Computed values

hafnium zirconium nitride Hf4ZrN5 (Immm), (001) in-plane biaxial strain of +0.5% by GGA-PBEsol -> V/N 11.5 Å3/atom
barium lithium sulfide BaLi2S2 (P-3m1) by MACE-MPA-0 (machine-learned potential) -> V/N 23.2 Å3/atom
PrSc3B4O12 (R32) by GGA-PBEsol -> V/N 11.0 Å3/atom; vs observed: PrSc3B4O12 (C2/c): volume 11.00 Å³/atom (diffraction)
W3MoS3Se5 (P3m1) by PBE+D3(BJ) -> V/N 18.9 Å3/atom
Pb3Ta2O8 (C2) by GGA-PBEsol -> V/N 15.0 Å3/atom
θ-CuGa2 (P4/mmm) by PET-MAD-S 1.6 (machine-learned potential) -> V/N 15.2 Å3/atom; vs observed: volume 15.59 Å³/atom (diffraction)
BrPSbTl (R3m), (0001) in-plane biaxial strain of -0.8% by PET-OMAD-S (machine-learned potential) -> V/N 27.3 Å3/atom
RuIrCo (P3m1), -1% uniaxial strain along [11-20] by GGA-PBEsol -> V/N 12.7 Å3/atom
indium copper oxide InCu7O4 (C2/m) by GGA-PBEsol -> V/N 13.9 Å3/atom
3C-CSi, ε_[001] = +2.4%, uniaxial by rSCAN -> V/N 10.5 Å3/atom; vs observed: unstrained CSi (F-43m): volume 10.35 Å³/atom (diffraction)
rock-salt HLi, ε_[111] = +1%, uniaxial by GGA-PBE -> V/N 8.1 Å3/atom; vs observed: unstrained HLi (Fm-3m): volume 8.16 Å³/atom (diffraction)
Fe-Pd-Au compound FePd6Au (P4/mmm), (110) in-plane biaxial strain of +1% by GGA-PBE -> V/N 15.5 Å3/atom
β-TaNO (P21/c) by GGA-PBE -> V/N 10.9 Å3/atom; vs observed: volume 10.76 Å³/atom (diffraction)
cadmium zinc oxide CdZnO2 (P3m1), at p = 10 GPa by GGA-PBEsol -> V/N 12.9 Å3/atom
GeMg2S4Zn (P4mm) by DFT-LDA (remark: doubtful: the cell isn't fully relaxed) -> V/N 17.2 Å3/atom
Hg3Se2Te3Zn2 (R3m), ε_[11-20] = +1.2%, uniaxial by GGA-PBE -> V/N 31.5 Å3/atom
A15 Cr3Si, (110) in-plane biaxial strain of +1% by r²SCAN -> V/N 11.3 Å3/atom; vs observed: unstrained Cr3Si (Pm-3n): volume 11.81 Å³/atom (diffraction)
rock-salt ClRb (Fm-3m), at p = 1 GPa by r²SCAN -> V/N 34.3 Å3/atom; vs observed: ClRb (Fm-3m) at ambient pressure: volume 35.63 Å³/atom (diffraction)
tantalum iron cobalt carbide Ta5Fe2Co3C5 (Pmmn) by GGA-PBE -> V/N 10.4 Å3/atom
Ru-Ni-Cu-Al compound RuNi3CuAl5 (P4mm) by SevenNet-0 (machine-learned potential) -> V/N 12.7 Å3/atom
Pb8SeTe7 (C2/m), ε_[010] = +0.8%, uniaxial by GFN1-xTB (tight binding) -> V/N 29.6 Å3/atom
Li2CdSnPb2 (R3m) by GGA-PBEsol -> V/N 23.4 Å3/atom
hafnium cobalt iridium antimonide Hf4CoIr3Sb4 (P-43m), ε_[111] = +3%, uniaxial by r²SCAN -> V/N 20.4 Å3/atom
Ag-Cu-Ni-Sn compound Ag2Cu3NiSn2 (Pm) by GGA-PBE -> V/N 16.0 Å3/atom
zinc-blende SZn (F-43m) by GGA-PBE -> V/N 20.5 Å3/atom; vs observed: volume 20.51 Å³/atom (diffraction)
BGe2V (R3m) by GGA-PBEsol -> V/N 13.7 Å3/atom
GaSSbTe2 (Pm) by MACE-MPA-0 (machine-learned potential) -> V/N 31.5 Å3/atom
cobalt nickel silicide Co4NiSi10 (C2/m), ε_[010] = -2.4%, uniaxial by optB88-vdW -> V/N 13.1 Å3/atom
orthorhombic PdS2 by rVV10 -> V/N 19.8 Å3/atom; vs observed: volume 18.99 Å³/atom (diffraction)
As2La4O3 (P-6m2) by SevenNet-0 (machine-learned potential) -> V/N 22.8 Å3/atom
lithium strontium iridium oxide LiSr3IrO6 (R-3c), (0001) in-plane biaxial strain of -0.5% by GGA-PBEsol -> V/N 13.3 Å3/atom
Cu-Co compound CuCo3 (P4/mmm) by EAM (force field) -> V/N 11.3 Å3/atom